Computed values

orthorhombic RbCN in #59 / r2SCAN / high-frequency dielectric constant ε_∞ (r2SCAN) 2.05
orthorhombic NbOF3 in #63 / r²SCAN, of the electrons alone / refractive index anisotropy (Δn) 0.356 / index of refraction (n) 1.849
SmDyCuCoO6 in R3 / a learned potential, quasi-harmonic to first order, on a structure that the potential relaxed and DFT didn't / average linear thermal expansion coefficient at 300 K (machine-learning potential) 9.3 ppm/K / linear thermal expansivity α averaged over 300–1000 K with a machine-learned force field 11.4 ppm/K / Grüneisen parameter γ at 300 K (MLIP) 1.43 / α_V K_T (300 K, ML potential) 4.47 MPa/K / α_a(300 K) from a machine-learned interatomic potential 6.8 ppm/K / linear thermal expansivity parallel to b at T = 300 K (machine-learned force field) 6.8 ppm/K
orthorhombic TlBiSe2 in #38 / PBE / total magnetic moment per atom 0.00 μ_B/atom
chalcostibite CuSbS2 in #62 / r²SCAN+rVV10 / E_form -0.33 eV per atom [lab value: formation enthalpy = -126.9 kJ/mol, or -0.3288 eV/atom (powder, 298 K, EMF with a Cu+ solid electrolyte)]
CsRb2H2(BH4) in P3m1 / HSE06 / theoretical smallest direct gap 4.02 eV
hexagonal Y3H2 in #194 / r²SCAN+rVV10, for the best-conducting or the mean polarisation / ħω_p of the lowest plasmon (most conductive polarisation or polarisation average) 7.37 eV
YScS2 in R-3m / r2SCAN / volume 19.4 Å³/atom
monoclinic BaInGa in #12 / r²SCAN, from the optical spectrum / conduction-electron plasma energy 2.22 eV
rhombohedral NaAsF6 in #148 / HSE06 / theoretical smallest direct gap 8.41 eV
monoclinic Na3NbSbO2(PO4)3 in #9 / BEEF-vdW / total magnetic moment per atom 0.00 μ_B/atom
trigonal NaZr2N3 in #164 / r2SCAN / optical permittivity ε_opt 7.31 / min ω_opt(Γ) 94 cm-1 / highest Γ-point phonon frequency including LO–TO splitting 682 cm-1 / average frequency of the IR-active modes 259 cm-1